Simulation summary

Ge₁₁Si [#1] / PBE / unit-cell parameter a 4.064 angstrom / lattice parameter b 7.013 angstrom / cell parameter along the c axis 10.72 angstrom
ZrTiSe₄ [#10], Bi(Se) (next to 2 Ti and 1 Zr), under -1.5% of biaxial strain in the (100) plane, 25% Bi / PBE+D3(BJ) / unit-cell parameter a 6.408 angstrom / lattice parameter b 3.559 angstrom / cell parameter along the c axis 6.171 angstrom / average bond length at the dopant site (3 nearest neighbors) 3.000 angstrom / per-atom volume change ΔV/V0 7.311 %
Cs₄SnS₄ [#215], N(S), 1 in 16 / PBE / unit-cell parameter a 7.190 angstrom / average distance from the dopant site to its nearest neighbor 2.069 angstrom / per-atom volume change ΔV/V0 2.325 %
Sr₂NBr [#166] / r2SCAN / unit-cell parameter a 3.937 angstrom / cell parameter along the c axis 22.00 angstrom; vs experiment: a = 3.932, c = 21.838 Å (diffraction)
VMoN2 [P-3m1] / PBE / unit-cell parameter a 2.809 angstrom / cell parameter along the c axis 5.484 angstrom
NiCuSb₂ [#164] / r2SCAN / unit-cell parameter a 4.063 angstrom / cell parameter along the c axis 5.109 angstrom / calculated density 8.316 g/cm3 / average nearest-neighbor distance 2.584 angstrom / shortest interatomic distance 2.554 angstrom; vs experiment: a = 4.057, c = 5.134 Å (300 K, synchrotron powder XRD)
TaMoC₂ [#187], O(C), 1 in 24 / r2SCAN / unit-cell parameter a 2.969 angstrom / cell parameter along the c axis 5.698 angstrom / average bond length at the dopant site (6 nearest neighbors) 2.258 angstrom / per-atom volume change ΔV/V0 -0.160 %
NbWSe₄ [#187], vanadium-for-W substitution, 1 in 4 / PBE+D3(BJ) / unit-cell parameter a 3.352 angstrom / cell parameter along the c axis 12.57 angstrom / average bond length at the dopant site (6 nearest neighbors) 2.501 angstrom / per-atom volume change ΔV/V0 -0.494 %